| Crystal | Symmetry | System | Method | Volume per atom [Å³/atom] | experiment |
|---|---|---|---|---|---|
| NiAs-type TiAs | - | - | rMS-RPBEl | 18 | - |
| C5H3ClN2O2 | P1 | at 2 gigapascals | DFT-LDA | 9 | C5H3ClN2O2 (P1) at ambient pressure: volume = 11.50 Å³/atom (100 K, diffraction) |
| AuAsTe4 | C2/m | at 6 GPa | PET-OMat-S (machine-learned potential) | 25 | - |
| Cs5AuO2Te | P4/mmm | - | HSE06 hybrid DFT | 39 | - |
| TaNb2Au6 | R-3m | - | PET-MAD-S 1.6 (machine-learned potential) | 17 | - |
| HfPtCu2 | P4/mmm | - | HSE12s | 15 | - |
| In3Ga2AlSb6 | C222 | - | DFT (PBEsol) | 32 | - |
| Nb2N | R-3m | - | PET-OMat-S (machine-learned potential) | 14 | - |
| Mg5Sc3 | I4/mmm | - | rev-vdW-DF2 | 23 | - |
| LaLu2In3 | P4/mmm | - | HSE06 hybrid DFT | 27 | - |
| NaCl-type ZnSe | - | +2% biaxial strain parallel to (001) | DFT (PBEsol) | 19 | unstrained ZnSe (F-43m): volume = 22.55 Å³/atom (diffraction) |
| YBiO3 | R3c | - | LAK | 17 | - |
| AlInWO6 | P312 | -1% biaxial strain in the (10-10) plane | PET-OMat-S (machine-learned potential) | 11 | - |
| AlB2-type CaSi2 | - | at 2.5 gigapascals | r2SCAN meta-GGA | 20 | CaSi2 (P-3m1) at ambient pressure: volume = 22.25 Å³/atom (diffraction) |
| Al3Ni2 | Immm | +1% biaxial strain parallel to (100) | DFT (PBEsol) | 13 | - |
| YGa | Cmcm | - | HSE03 | 24 | volume = 23.79 Å³/atom (diffraction) |
| RuTiAl | I4mm | - | r2SCAN meta-GGA | 15 | - |
| Cs2Ag2HfSe3S | P1 | - | DFT (PBEsol) | 30 | - |
| Ag4CuAl5 | P-6m2 | - | r2SCAN+SOC | 16 | - |
| HfZrSn2O8 | Immm | - | DFT (PBEsol) | 12 | - |
| Mg2Co3Ga | R-3m | -1% biaxial strain parallel to (0001) | DFT (PBEsol) | 13 | - |
| Zn2Hg2SeS2Te | Pm | - | Stillinger-Weber (force field) | 25 | - |
| Cs4CdHgBr2 | Amm2 | - | DFT (PBEsol) | 49 | - |
| RbY2InS4 | P-6m2 | -1% biaxial strain parallel to (11-20) | DFT (PBEsol) | 25 | - |